First-principles data

Task: estimate the r2SCAN+rVV10 result for MnCu$_{8}$ [No. 139] (remark: not the ground state).
Answer: net magnetization 0.5 μB/atom

Task: estimate the PBEsol+SOC result for RbRhF$_{6}$ [No. 166].
Answer: net magnetization 0.2 μB/atom

Q: What does TPSS give for CoPt3 [Pm-3m] (+1.2% shear strain between [110] and [001])?
A: The net magnetization is 0.7 μB/atom.
In experiments on unstrained Co0.25Pt0.75 (Pm-3m), the saturation moment per atom is 0.7 μB.

Task: estimate the TASK result for NaLi2MoF6 [R-3] (-1.5% uniaxial strain along [0001]).
Answer: net magnetization 0.3 μB/atom

Task: estimate the HSE06 result for GdMnCo$_{4}$ [No. 216] (remark: not the ground state).
Answer: net magnetization 2.9 μB/atom

Q: What does rVV10 give for ZrVBr6 [P-31m] (at 3 GPa)?
A: The net magnetization is 0.0 μB/atom.

Q: What does r²SCAN give for inverse Heusler Fe2CoSi [F-43m]?
A: The net magnetization is 1.3 μB/atom.
Experimentally, Fe2CoSi (F-43m) has a saturation moment per atom of 1.248 μB (inverse Heusler Xa (Hg2CuTi type)).

Task: estimate the r2SCAN+SOC result for PtFe$_{2}$ [No. 225].
Answer: net magnetization 2.3 μB/atom

Q: What does BEEF-vdW give for NiAl2S4 [C2/m] (on the lattice of NiGa2S4)?
A: The net magnetization is 0.0 μB/atom.

Q: What does LDA give for Nb2CrMn [Fm-3m] (on the lattice of Nb2CrRu)?
A: The net magnetization is 0.0 μB/atom.

Q: What does OFR2 give for GdTaO4 [P2/c] (+3% shear strain between [010] and [100])?
A: The net magnetization is 1.2 μB/atom.
As measured, unstrained GdTaO4 (C2/c) has a saturation moment per atom of 1.147 μB (powder, saturating magnetisation at 2 K and 9 T).

Task: estimate the LDA result for CaNi4O8 [R-3m] (-0.5% uniaxial strain along [0001]).
Answer: net magnetization 0.1 μB/atom

Q: What does HSE06+D3(BJ) give for HfV$_{2}$S$_{4}$Se$_{2}$ [No. 164] (in the unit cell of HfZr$_{2}$S$_{4}$Se$_{2}$)?
A: The net magnetization is 0.3 μB/atom.

Task: estimate the WC result for CrCu$_{5}$ [No. 65].
Answer: net magnetization 0.0 μB/atom

Task: estimate the optB88-vdW result for VAu$_{5}$ [No. 10] (under biaxial strain of +1.5% in the (001) plane).
Answer: net magnetization 0.0 μB/atom

Q: What does PBEsol+SOC give for vacancy-ordered double perovskite Cs$_{2}$RuBr$_{6}$?
A: The net magnetization is 0.2 μB/atom.